DFT results

1. magnesium orthogermanate [Fd-3m], hydrogen substitutional on oxygen (HO), 1 in 32: SCAN computed largest eigenvalue gap in the neighborhood of the Fermi level 2.473 eV, computed energy of the lowest unoccupied state relative to the highest occupied state 1.119 eV; vs observed: Mg2GeO4 (spinel, Fd-3m): optical gap = 5.1 eV (film, spectroscopic ellipsometry)
2. Pb₂SSe₃Sn₂ [P4mm]: mBJ computed largest eigenvalue gap in the neighborhood of the Fermi level 0.469 eV, computed energy of the lowest unoccupied state relative to the highest occupied state 0.469 eV
3. HfPt₂S₈Sn [P1], neutral copper at an interstitial site (Cuᵢ), 24-atom cell: LDA computed largest eigenvalue gap in the neighborhood of the Fermi level 0.692 eV, computed energy of the lowest unoccupied state relative to the highest occupied state 0.000 eV
4. Ga₄In₄SeTe₇ [Pm], neutral selenium-on-gallium antisite defect (SeGa) (site 3 of 4), 32-atom cell: HSE06+D3(BJ) computed largest eigenvalue gap in the neighborhood of the Fermi level 0.304 eV, computed energy of the lowest unoccupied state relative to the highest occupied state 0.000 eV
5. Ca₂MgO₃ [P-3m1]: evGW0@PBEsol computed largest eigenvalue gap in the neighborhood of the Fermi level 6.392 eV, computed energy of the lowest unoccupied state relative to the highest occupied state 6.392 eV
6. orthorhombic molybdic anhydride, zirconium substitutional on molybdenum (ZrMo), 25% Zr: HSE06 computed largest eigenvalue gap in the neighborhood of the Fermi level 1.911 eV, computed energy of the lowest unoccupied state relative to the highest occupied state 1.911 eV; vs observed: undoped MoO3 (orthorhombic layered, Pnma): band gap = 3.0 eV
7. wurtz-kesterite GeLi₂Se₄Zn, magnesium substitutional on lithium (MgLi) (site 1 of 2), 1 in 8: HSE06 computed largest eigenvalue gap in the neighborhood of the Fermi level 2.457 eV, computed energy of the lowest unoccupied state relative to the highest occupied state 0.000 eV; vs observed: undoped GeLi2Se4Zn (monoclinic, Pc): band gap = 2.5 eV (approximate value)
8. Al₂AsGaP₂ [I-4m2], lead substitutional on aluminum (PbAl), 10% Pb: DD-PBE0 computed largest eigenvalue gap in the neighborhood of the Fermi level 1.165 eV, computed energy of the lowest unoccupied state relative to the highest occupied state 0.533 eV, cell spin magnetic moment 1 μB, highest spin magnetic moment among all atomic sites 0.109 μB